Computed values

Compound, Space group, Case, Functional, Remark, Result, experiment
Pb2Sn4S3Se3, Pm, -1.5% uniaxial strain along [001], DFT-PBE, -, cell length a 7.384 angstrom; lattice constant b 4.255 angstrom; c lattice constant 10.35 angstrom; theoretical density 6.242 g/cc; mean nearest-neighbour distance 2.894 angstrom; shortest S–neighbor distance in the first coordination shell 2.834 angstrom, -
cubic NbO3Sr, -, -, vdW-DF-cx, -, atomic volume 13.1 Å³/atom, NbO3Sr (Pnma): volume 13.07 Å³/atom (diffraction)
Cu4SiCO6, C2, -, HSE03, -, calculated E_gap 2.77 eV, -
ζ-C3Nb4, -, uniaxial [11-20] strain of -1%, DFT-PBEsol, -, calculated E_gap 0.00 eV, -
trigonal In3P2Sb, No. 156, -, DFT-PBEsol, without LO-TO splitting, highest Γ-point phonon frequency 310 1/cm, "In3P2Sb (alloy, F-43m): highest zone-centre phonon 295 cm⁻¹ (film, room-temperature Raman scattering)"
Zr3WRu2Si3, Amm2, +1% biaxial strain in the (100) plane, MACE-MPA-0 (machine-learned potential), -, energy relative to the unstrained structure 2.498 meV atom⁻¹; ⟨σ∥⟩ (tension positive) 2.467 GPa, -
hexagonal AsB2N, No. 187, -, rev-vdW-DF2, doubtful, c lattice constant 6.694 angstrom, -
orthorhombic O4SnZn2, No. 55, -0.5% biaxial strain parallel to (001), DFT-r2SCAN, doubtful, directionally averaged hole effective mass (harmonic mean) 2.373 mₑ, -
tetragonal ordered Sn0.2Si0.3Ge0.5, No. 119, -, PET-OMat-S (machine-learned potential), -, atomic volume 24.9 Å³/atom, -
PbHf3Se8, Cmmm, +1.5% uniaxial strain along [010], DFT-r2SCAN, -, N(E) within ~0.4 eV of EF 0.399 states/eV per atom, -
TiMo3, Cmmm, -, SevenNet-l3i5 (machine-learned potential), -, lowest q = 0 optical phonon frequency ν_opt (minus sign if imaginary) 84.27 1/cm, -
monoclinic C3Ge3PbSi5, No. 6, -, PET-OMat-S (machine-learned potential), -, bulk elastic modulus 72 GPa, -